Computed values

[r2SCAN+rVV10] RuN3F2 (space group P-1): energy of formation = -0.92 eV per atom
[r²SCAN] MnPtAs (space group F-43m): energy of formation = -0.50 eV per atom
[r2SCAN+rVV10] Y2TeS2 (space group Immm): energy of formation = -2.17 eV per atom
[r²SCAN] AlNbO3 (space group Pca21): energy of formation = -2.90 eV per atom
[r²SCAN] Rb3Y2ScSe3S3 (space group C2/m): energy of formation = -2.03 eV per atom
[HSE] delafossite AgTaN2 (space group R-3m): energy of formation = -0.51 eV per atom
[r²SCAN] LiAgCdSnSe2S2 (space group C2): energy of formation = -0.71 eV per atom
[r²SCAN] Ti2N (space group Fd-3m): energy of formation = -1.37 eV per atom [experiment: Ti2N (P42/mnm): formation enthalpy -397.4 kJ/mol (handbook value quoted as experimental)]
[r2SCAN+rVV10] MgZrTe2IBr (space group P3m1): energy of formation = -1.24 eV per atom
[r2SCAN+rVV10] Cd5OS4 (space group I-4m2): energy of formation = -0.84 eV per atom
[HSE06+D3] chalcopyrite CuGaTe2 (space group I-42d): energy of formation = -0.34 eV per atom [experiment: formation enthalpy -168.2 kJ/mol]
[HSE] type-II clathrate Ge (space group Fd-3m), no spin: energy of formation = 0.03 eV per atom
[PBE0] Ac2Zr2TaNbO12 (space group P2): energy of formation = -3.39 eV per atom
[optB86b-vdW] 2H-MoSe2 (space group P63/mmc): energy of formation = -0.68 eV per atom [experiment: formation enthalpy -0.8091 eV/atom (powder, 298.15 K, fluorine-combustion calorimetry)]
[r2SCAN+U] KFe2SbO6 (space group R-3): energy of formation = -1.73 eV per atom
[r2SCAN+U] Bi2FeAlO6 (space group Pc): energy of formation = -1.93 eV per atom